Calculated properties

When Ba2RhPdSn4 [Amm2, No. 38] (3 GPa) is calculated with r2SCAN, the lattice constant a is 7.648 Å, the lattice constant b is 4.375 Å, the lattice constant c is 12.43 Å, the density is 7.657 g/cm³, the mean distance to the nearest neighbour is 2.884 Å and the shortest distance from Sn to its first shell of neighbours is 2.720 Å.
We ran r2SCAN on Pd6SbTe2 [I4mm, No. 107] (10 GPa) and found that its lattice constant a is 3.994 Å, its lattice constant c is 20.01 Å, its density is 10.57 g/cm³, its mean distance to the nearest neighbour is 2.655 Å, its shortest distance from Pd to its first shell of neighbours is 2.510 Å and its longest distance from Pd to its first shell of neighbours is 2.827 Å.
When WTi2S2Se4 [P3m1, No. 156] is calculated with r2SCAN+D3(BJ), the lattice constant a is 3.354 Å, the lattice constant c is 19.50 Å, the density is 5.763 g/cm³ and the mean distance to the nearest neighbour is 2.505 Å.
We ran HSE06 on Hg2Cd4S3Se3 [P3m1, No. 156] ((0001) plane strained biaxially by -0.8%) and found that its lattice constant a is 4.231 Å, its lattice constant c is 21.03 Å, its density is 6.030 g/cm³, its mean distance to the nearest neighbour is 2.582 Å, its shortest distance from S to its first shell of neighbours is 2.547 Å and its longest distance from S to its first shell of neighbours is 2.581 Å.
We ran r2SCAN on YMn2Co2 [I4/mmm, No. 139] ((110) plane strained biaxially by +0.5%) (remark: doubtful) and found that its lattice constant a is 3.915 Å, its lattice constant c is 10.21 Å, its density is 6.723 g/cm³, its mean distance to the nearest neighbour is 2.438 Å, its shortest distance from Y to its first shell of neighbours is 2.962 Å and its longest distance from Y to its first shell of neighbours is 3.216 Å.
We ran r2SCAN on TaNb3As2P2 [Cm] and found that its lattice constant a is 12.07 Å, its lattice constant b is 3.392 Å, its lattice constant c is 6.800 Å, its density is 8.345 g/cm³, its mean distance to the nearest neighbour is 2.554 Å and its β of the conventional cell is 106.2 °.
We ran r2SCAN on Pt2In [P6_3/mmc, No. 194] (10 GPa) and found that its lattice constant a is 4.484 Å, its lattice constant c is 5.561 Å, its density is 17.32 g/cm³, its mean distance to the nearest neighbour is 2.653 Å, its shortest distance from In to its first shell of neighbours is 2.589 Å and its longest distance from In to its first shell of neighbours is 2.938 Å.
We ran HSE06 on Li5HF4 [R-3m, No. 166] ((0001) plane strained biaxially by +3%) and found that its lattice constant a is 2.918 Å, its lattice constant c is 34.48 Å, its density is 2.189 g/cm³, its mean distance to the nearest neighbour is 2.037 Å, its shortest distance from Li to its first shell of neighbours is 2.033 Å and its longest distance from Li to its first shell of neighbours is 2.054 Å.
When AgCuZn4 [C2/m, No. 12] ((100) plane strained biaxially by -1.5%) is calculated with r2SCAN, the lattice constant a is 9.136 Å, the lattice constant b is 3.358 Å, the lattice constant c is 5.702 Å, the density is 8.648 g/cm³, the mean distance to the nearest neighbour is 2.601 Å and the shortest distance from Zn to its first shell of neighbours is 2.578 Å.
When Ti3MnPd4 [P4/mmm, No. 123] is calculated with PBEsol, the lattice constant a is 3.088 Å, the lattice constant c is 12.07 Å, the density is 9.002 g/cm³ and the mean distance to the nearest neighbour is 2.606 Å.
When Rh4AuMg3 [I4_1/amd, No. 141] (7.5 GPa) is calculated with r2SCAN, the lattice constant a is 6.138 Å, the lattice constant c is 12.11 Å, the density is 9.919 g/cm³, the mean distance to the nearest neighbour is 2.620 Å, the shortest distance from Au to its first shell of neighbours is 2.696 Å and the longest distance from Au to its first shell of neighbours is 3.071 Å.
We ran r2SCAN+rVV10 on C2H8N6NiS2 [P2_1/c, No. 14] (1 GPa) and found that its lattice constant a is 9.213 Å, its lattice constant b is 6.712 Å, its lattice constant c is 5.764 Å, its density is 2.246 g/cm³, its mean distance to the nearest neighbour is 1.205 Å and its shortest distance from S to its first shell of neighbours is 1.761 Å. Experimentally, C2H8N6NiS2 (P21/c) has a = 9.381, c = 6.057 Å (293 K, X-ray diffraction, on the paper's own axes).
We ran r2SCAN on Y3TaO7 [Cmcm, No. 63] ((010) plane strained biaxially by -2%) and found that its lattice constant a is 7.262 Å, its lattice constant b is 10.64 Å, its lattice constant c is 7.322 Å, its density is 6.569 g/cm³, its mean distance to the nearest neighbour is 2.080 Å and its shortest distance from Ta to its first shell of neighbours is 1.969 Å.
We ran r2SCAN+D3(BJ) on MnF6 [R-3] and found that its lattice constant a is 4.718 Å, its lattice constant c is 13.02 Å, its density is 3.352 g/cm³ and its mean distance to the nearest neighbour is 1.726 Å.
We ran r2SCAN on SnSi3 [P-4m2, No. 115] and found that its lattice constant a is 4.031 Å, its lattice constant c is 5.755 Å, its density is 3.604 g/cm³ and its mean distance to the nearest neighbour is 2.438 Å.
When In3Ga4SbAs6 [Cm, No. 8] ((001) plane strained biaxially by +2%) is calculated with r2SCAN, the lattice constant a is 18.70 Å, the lattice constant b is 4.261 Å, the lattice constant c is 10.17 Å, the density is 5.306 g/cm³, the mean distance to the nearest neighbour is 2.529 Å and the shortest distance from Ga to its first shell of neighbours is 2.462 Å.
We ran r2SCAN on W3GaC2 [P6_3/mmc, No. 194] and found that its lattice constant a is 3.065 Å, its lattice constant c is 18.28 Å, its density is 14.41 g/cm³, its mean distance to the nearest neighbour is 2.232 Å, its shortest distance from Ga to its first shell of neighbours is 2.771 Å and its longest distance from Ga to its first shell of neighbours is 3.065 Å.
When Nb7Mo [P4/mmm, No. 123] ((110) plane strained biaxially by -1.5%) is calculated with r2SCAN, the lattice constant a is 3.285 Å, the lattice constant c is 12.98 Å, the density is 8.857 g/cm³, the mean distance to the nearest neighbour is 2.782 Å, the shortest distance from Nb to its first shell of neighbours is 2.759 Å and the longest distance from Nb to its first shell of neighbours is 3.289 Å.
When HfTe5 [Cmcm, No. 63] is calculated with r2SCAN+D3(BJ), the lattice constant a is 3.992 Å, the lattice constant b is 14.73 Å, the lattice constant c is 13.66 Å, the density is 6.752 g/cm³, the mean distance to the nearest neighbour is 2.881 Å and the shortest distance from Hf to its first shell of neighbours is 2.942 Å. Experimentally, it has a = 3.974, b = 14.492, c = 13.73 Å (diffraction, on the paper's own axes) and a density of 6.858 g/cm³ (X-ray lattice constants).
When RbIn2TiCl6 [R3, No. 146] ((0001) plane strained biaxially by +1.5%) is calculated with PBEsol, the lattice constant a is 7.610 Å, the lattice constant c is 18.10 Å, the density is 3.159 g/cm³, the mean distance to the nearest neighbour is 2.614 Å, the shortest distance from In to its first shell of neighbours is 3.044 Å and the longest distance from In to its first shell of neighbours is 3.256 Å.
We ran r2SCAN+rVV10 on Cr2OTeBr2 [Pmmn, No. 59] (1 GPa) and found that its lattice constant a is 3.329 Å, its lattice constant b is 5.192 Å, its lattice constant c is 14.83 Å, its density is 5.278 g/cm³, its mean distance to the nearest neighbour is 2.353 Å and its mean distance from the Te site to its 4 nearest neighbours is 2.687 Å.
We ran PBEsol on Sr2ErPt4Ga3 [P-4m2, No. 115] and found that its lattice constant a is 4.291 Å, its lattice constant c is 11.18 Å, its density is 10.75 g/cm³ and its mean distance to the nearest neighbour is 2.722 Å.
When Bi2Te3O10 [C2/c, No. 15] is calculated with r2SCAN, the lattice constant a is 16.25 Å, the lattice constant b is 7.828 Å, the lattice constant c is 8.201 Å, the density is 6.539 g/cm³, the mean distance to the nearest neighbour is 1.908 Å and the β of the conventional cell is 110.7 °.
When VSSe [Cm, No. 8] (spin-unpolarized) is calculated with r2SCAN+D3(BJ), the lattice constant a is 12.25 Å, the lattice constant b is 3.232 Å, the lattice constant c is 9.616 Å, the density is 4.909 g/cm³ and the mean distance to the nearest neighbour is 2.366 Å.